DFT results

rhombohedral GaScSe₂Te (R3m, No. 160); PBE+D3(BJ); volume: 24.2 Å³ per atom
trigonal BaCa₂F₆ (P3̄m1, No. 164), P3̄m1 chemical order, 17% hetero-pairs; PBE (remark: doubtful: it includes the strain energy of another functional's geometry); formation energy: -3.84 eV per atom
dyscrasite (Ag₃Sb) (Pmm2, No. 25); PBE; lattice constant a: 3.290 Å; lattice constant b: 4.786 Å; lattice constant c: 5.113 Å; density: 9.186 g/cm³; mean distance to the nearest neighbour: 2.965 Å; vs measured: a = 3.008, b = 4.828, c = 5.214 Å (on the paper's own axes), density = 9.75 g/cm³ (dyscrasite, calculated from X-ray cell)
cubic Cr₄MgO₈ (F4̄3m, No. 216); MACE-MPA-0 (machine-learned potential); shear modulus (Hill average): 40.44 GPa; Young's modulus (Hill average): 107.9 GPa; elastic constant C11: 152.8 GPa; elastic constant C12: 86.02 GPa; elastic constant C44: 45.98 GPa
HgZnSTe (R3m); PET-OMat-S (machine-learned potential); shear modulus (Hill average): 15.02 GPa; Young's modulus (Hill average): 40.25 GPa; elastic constant C11: 58.64 GPa; elastic constant C12: 27.10 GPa; elastic constant C13: 31.68 GPa; elastic constant C33: 87.09 GPa
Ba2TiNbO6 (P4/mmm); MACE-MPA-0 (machine-learned potential); lowest optical phonon at the zone centre (negative if imaginary): -98.31 cm⁻¹
trigonal F₆K₂Rh (P3̄m1, No. 164); PBEsol; volume: 14.6 Å³ per atom
monoclinic Se₅TaTe₃W₃ (Pm, No. 6); LDA (remark: doubtful: the average over energy may be far from the value at the Fermi level itself, and can even change the other way); density of states within about 0.4 eV of the Fermi level: 0.294 states/eV per atom
RhAg4 (I4/m); LDA; volume: 15.5 Å³ per atom
orthorhombic Ca₃Si₈Sr (C222, No. 21), -2.4% axial strain in the [010] direction; PBE+SOC; density of states within about 0.4 eV of the Fermi level: 0.290 states/eV per atom
trigonal AlGaP₂ (P3m1, No. 156), under 6 GPa pressure; PBE; volume: 19.5 Å³ per atom
B2 CoFe (Pm3̄m, No. 221), under 7.5 GPa pressure; EAM (force field); volume: 11.0 Å³ per atom; vs measured: CoFe (Pm-3m) at ambient pressure: volume = 11.66 Å³/atom (diffraction)
monoclinic Al₃CoNi₂ (P2/m, No. 10); LDA (remark: doubtful: it includes the strain energy of another functional's geometry); formation energy: -0.65 eV per atom
orthorhombic Si₈Ti₃V (Amm2, No. 38); SCAN (remark: doubtful: it includes the strain energy of another functional's geometry); formation energy: -0.46 eV per atom
orthorhombic CoHf₂Ni₃Si₄ (C222, No. 21); PBEsol; formation energy: -0.83 eV per atom
tetragonal Ba₂O₆SnTi (P4/mmm, No. 123), under biaxial strain of +3% in the (110) plane; PBEsol; lattice constant a: 5.768 Å; lattice constant c: 4.195 Å; density: 6.400 g/cm³; mean distance to the nearest neighbour: 2.187 Å; shortest distance from Sn to its first shell of neighbours: 2.048 Å; longest distance from Sn to its first shell of neighbours: 2.143 Å